Calculated properties

r2SCAN+rVV10 gives tin disulfide [Fd-3m] a volume per atom of 23 Å³/atom.
HSE predicts that YTh2TaO8 [P2/c] has a volume per atom of 14 Å³/atom.
r²SCAN predicts that vanadium pentoxide [P1] (without spin polarization) has a volume per atom of 12 Å³/atom. Measurements on V2O5 (Pmmn) find a volume of 12.65 Å³/atom (diffraction).
r²SCAN predicts that GaAlP2 [R3m] has a volume per atom of 20 Å³/atom.
r²SCAN gives Cs2MoO4 [Cm] a volume per atom of 23 Å³/atom. In the lab, Cs2MoO4 (Pnma) shows a volume of 23.15 Å³/atom (diffraction).
HSE predicts that Li2LuSbS4 [R-3m] has a volume per atom of 20 Å³/atom.
r²SCAN predicts that La2YS [I4/mmm] has a volume per atom of 31 Å³/atom.
r²SCAN predicts that TiTa2 [P-3m1] has a volume per atom of 18 Å³/atom.
r²SCAN predicts that Pd2Cu2H [P4/mmm] has a volume per atom of 11 Å³/atom.
vdW-DF3-opt2 gives scandium oxychloride [R-3m] a volume per atom of 16 Å³/atom.
r2SCAN+rVV10 gives CaBe2Cl6 [Cm] a volume per atom of 27 Å³/atom.
r2SCAN+rVV10 gives KNa2NiSn3 [Cmcm] a volume per atom of 29 Å³/atom.
r²SCAN predicts that CaGe4Sb3Te2 [R-3m] has a volume per atom of 26 Å³/atom.
r²SCAN gives La2(CN2)F4 [R-3m] a volume per atom of 15 Å³/atom.
r2SCAN+rVV10 predicts that indium bismuthide [I4/mmm] has a volume per atom of 30 Å³/atom. Experiment gives InBi (P4/nmm) a volume of 29.88 Å³/atom (diffraction).
r²SCAN gives ThRu [Pm-3m] a volume per atom of 22 Å³/atom.